formula  space group  method  remark  calculated energy band gap [eV]  measured
C34H22N2S6  P-1  HSE06  -  0.92  -
K3Sn(HF2)F6  C2/c  r2SCAN  -  6.34  -
Ba3Cu2Ga2  C2/m  r2SCAN  -  0.00  -
Pd14BiSb  P4/mmm  r2SCAN  -  0.00  -
C20H18N4O12S2  P-1  HSE06  -  3.46  -
Rb4Ce3NpS8  R-3m  HSE06  -  2.00  -
RbGeI2Br  Cm  r²SCAN+rVV10  -  0.69  -
SrLaVO4  I4mm  HSE06  -  1.98  -
C5H14N2O7Se2V  P21  HSE06  -  4.03  -
Cu2PdSe4  Imma  HSE06  -  0.00  -
Sr2GaZrS5  Cmc21  HSE06  -  0.00  -
Ag3Bi3ZrSe8  R-3m  HSE06  -  0.95  -
MgFeTeO6  P312  r²SCAN+U  -  0.68  -
K3Pm3ThSe8  R-3m  HSE06  4f levels left out  2.74  -
CuP4  P21/c  HSE06  -  0.00  -
chalcopyrite magnesium silicon phosphide  -  HSE06  -  2.00  band gap 2.34 eV (chalcopyrite, UV-vis-NIR transmittance)